Calculated properties

Compound & Space group & Case & experimental value & Theory & Remark & Result \\
\hline
Yb2Ti2O7 & Fd-3m & - & a = 10.03 Å (pyrochlore) & DFT-r2SCAN & - & a 10.016 Å \\
YCu & Pm-3m & - & formation enthalpy = -0.2 eV/atom & MS2 & - & ΔE$_f$ -0.20 eV/atom \\
NdPO4 & P21/c & - & b = 6.95 Å (diffraction, on the paper's own axes) & RPBE & - & a 6.501 Å; b-axis length 7.133 Å; cell length c 8.299 Å; unit-cell angle β 125.26 ° \\
spinel ZFO & - & - & bulk modulus = 174 GPa (powder, synchrotron X-ray diffraction in He or Ne) & r2SCAN+rVV10 & - & bulk modulus B 188 GPa \\
cotunnite-type thorium(IV) sulfide & - & - & a = 7.263, b = 4.267, c = 8.617 Å (diffraction, on the paper's own axes) & SCAN & - & a 7.268 Å; b-axis length 4.299 Å; cell length c 8.629 Å \\
cubic MnGa$_4$ & Im$\bar{3}$m & - & - & optB88-vdW & in its own antiferromagnetic order & net magnetic moment μ 0.00 μB/atom \\
orthorhombic ferrous sulphate (FeSO$_4$) & Pnma & - & volume = 11.81 Å³/atom (293 K, diffraction) & DFT-PBE & - & cell volume per atom 12.3 Å3/atom \\
rhombohedral RbTi$_2$(PO$_4$)$_3$ & R$\bar{3}$c & - & - & rev-vdW-DF2 & - & ΔE$_f$ -2.67 eV/atom \\
cotunnite (lead dichloride) & - & - & volume = 25.91 Å³/atom (diffraction) & vdW-DF2 & - & cell volume per atom 29.0 Å3/atom \\
orthorhombic iron ditelluride & - & - & - & DFT-PBE & - & spin moment per Fe atom 0.00 μ_B \\
orthorhombic terbium manganite & - & - & smallest direct gap = 1.7 eV (single crystal, 295 K, ellipsometry) & revTPSS & 4f levels left out & calculated energy band gap 0.70 eV \\
orthorhombic bismuth orthotantalate & - & r2SCAN-optimized structure & BiTaO4 (P-1): band gap = 3.06 eV (powder, UV-vis diffuse reflectance) & QSGW with the vertex & - & calculated direct gap E$_g$^dir 5.56 eV \\
ZnTe & F-43m & - & volume = 28.22 Å³/atom (diffraction) & optB88-vdW & - & cell volume per atom 29.3 Å3/atom \\
monoclinic CsBa$_2$SnS$_4$Cl & P2$_1$/c & - & - & BEEF-vdW & - & a 10.129 Å; b-axis length 9.044 Å; cell length c 12.875 Å; unit-cell angle β 91.09 ° \\
NaCl-type samarium monosulphide & - & valence configuration includes 4f & volume = 23.15 Å³/atom (diffraction) & BLYP & - & cell volume per atom 26.4 Å3/atom \\
monoclinic Gd(NO$_3$)(OH)$_2$ & P2$_1$ & - & - & vdW-DF3-opt2 & - & ΔE$_f$ -1.63 eV/atom \\
CdI2-type titanium(IV) telluride & - & at the r2SCAN+rVV10 geometry & band gap = 0 eV (metallic, no gap) & PBEsol with its own U and V & - & calculated energy band gap 0.00 eV \\
tetragonal holmium vanadate (HoVO$_4$) & I4$_1$/amd & - & a = 7.06, c = 6.25 Å (diffraction) & vdW-DF-cx & - & a 7.091 Å; cell length c 6.239 Å \\
tetragonal Sr$_3$Cu$_2$Sc$_2$O$_5$S$_2$ & I4/mmm & r2SCAN-optimized structure & band gap = 3.14 eV (undoped) & HISS & - & calculated direct gap E$_g$^dir 3.72 eV \\
face-centered cubic nickel & - & - & ordered moment = 0.6 μB (for Ni, reduced to saturation at 0 K) & revPBE+D3 & - & spin moment per Ni atom 0.68 μ_B \\
hexagonal chromium gallium carbide (Cr$_2$GaC) & P6$_3$/mmc & - & - & revPBE+D3 & in its own antiferromagnetic order & net magnetic moment μ 0.00 μB/atom \\
orthorhombic lithium copper vanadate & - & - & - & HSEsol & - & electronic part of the relative permittivity (ε$_{el}$) 4.26 \\
monoclinic Cu2GeS3 & Cc & - & - & DFT (LDA) & - & bulk modulus B 95 GPa \\
inverse Heusler Fe$_2$CoGa & - & - & - & DFT-r2SCAN & - & ΔE$_f$ -0.12 eV/atom \\
cubic gallium(III) antimonide & - & - & bulk modulus = 56.4 GPa (single crystal, 298 K, from single-crystal elastic constants) & DFT (LDA) & - & bulk modulus B 56 GPa \\
orthorhombic indium monobromide (InBr) & Cmcm & - & a = 4.46, b = 12.39, c = 4.73 Å (diffraction, on the paper's own axes) & MS2 & - & a 4.532 Å; b-axis length 12.161 Å; cell length c 4.566 Å \\
α-tantalum metal & - & - & C44 = 81.8 GPa (single crystal, 298 K, adiabatic) & revPBE & - & elastic constant C$_{33}$ 257 GPa; elastic constant C$_{44}$ 75.3 GPa; elastic constant C$_{66}$ 75.3 GPa \\
LaVO4 & P21/c & - & - & DFT-r2SCAN & - & top Γ-point phonon frequency ν$_{max}$ with the long-range dipole-dipole (LO-TO) correction 943 cm^-1 \\
tetragonal Rh$_2$TiSn & I4/mmm & - & - & LAK & - & ΔE$_f$ -0.70 eV/atom \\
B3 aluminium phosphide & - & - & zone-centre TO phonon = 439 cm⁻¹ (sphalerite, 298 K) & HSE06+D3 & without LO-TO splitting & highest optical phonon frequency at Γ 460 cm^-1 \\
kamiokite (Fe$_2$Mo$_3$O$_8$) & - & - & - & vdW-DF-cx & in its own antiferromagnetic order & net magnetic moment μ 0.00 μB/atom \\
rock-salt TiC & Fm-3m & - & volume = 10.13 Å³/atom (diffraction) & revTPSS & - & cell volume per atom 10.1 Å3/atom \\